First-principles data

monoclinic HfO6W2 (space group P21/c)
functional: r2SCAN meta-GGA
volume: 12 Å³ per atom

tetragonal Cu3O4V (110) (space group I-42m)
functional: r2SCAN+U+rVV10
remark: perhaps lowered by a distortion
surface energy: 0.8 J/m²

monoclinic AlGaO5Pt (space group C2/m)
functional: r2SCAN meta-GGA
density: 6.68 g/cm³
energy above competing phases: 28 meV/atom
cohesive energy: 5.18 eV/atom

hexagonal AsCdSn (space group P63mc)
functional: r2SCAN+rVV10
formation energy: -0.1 eV per atom

tetragonal NaNbO3 (space group I41)
functional: r2SCAN meta-GGA
volume: 16 Å³ per atom
experiment: NaNbO3 (Pbcm): volume = 11.88 Å³/atom (diffraction)

trigonal Se6V5 (space group P-31m)
functional: r2SCAN+rVV10
volume: 19 Å³ per atom

TiSi2O5 (space group P-1)
functional: r2SCAN+U
formation energy: -3.0 eV per atom

rhombohedral BaMoO3 (space group R-3m), double counting: following, bands: pbesol, kelvin: 600
functional: PBEsol+DMFT at 600 K, paramagnetic
paramagnet's gap by DMFT: 0.0 eV
mass enhancement by DMFT: 1.56
electronic heat capacity coefficient γ by DMFT, per formula unit: 9.9 mJ/(mol K²)
paramagnet's largest lasting local moment along one axis by DMFT: 0.56 μB
largest instantaneous local moment along one axis by DMFT: 1.73 μB

tetragonal IrNaSi (space group P4/nmm)
functional: r2SCAN+rVV10
shear modulus: 42 GPa
Young's modulus: 104 GPa

monoclinic GaNbO5Sb (space group C2/c)
functional: r2SCAN+rVV10
formation energy: -2.2 eV per atom

tetragonal Co3Ni4 (space group I4/mmm)
functional: r2SCAN meta-GGA
density: 9.22 g/cm³
energy above competing phases: 19 meV/atom
cohesive energy: 4.69 eV/atom
states at Fermi level: 0.88 per eV per atom

monoclinic CdLi5Mn4Rb5Se10 (space group Cm)
functional: r2SCAN+rVV10
largest atomic moment: 4.18 μB
magnetisation: 0.00 T
lead of parallel spins over the best other order: -133 meV per magnetic atom

monoclinic Hf3O8V2 (space group P2/c)
functional: HSE06 hybrid DFT
net magnetic moment: 0.0 μB per atom

Li6Ta3Cl13 (space group Fm-3m), (110) surface
functional: r2SCAN meta-GGA
surface energy: 0.1 J/m²

hexagonal CrLi2NbO4 (space group P63/mmc)
functional: r2SCAN meta-GGA
formation energy: -2.5 eV per atom

tetragonal B2In3Ti4 (space group P4/mmm)
functional: r2SCAN meta-GGA
remark: the magnetic order is undecided
net magnetic moment: 0.2 μB per atom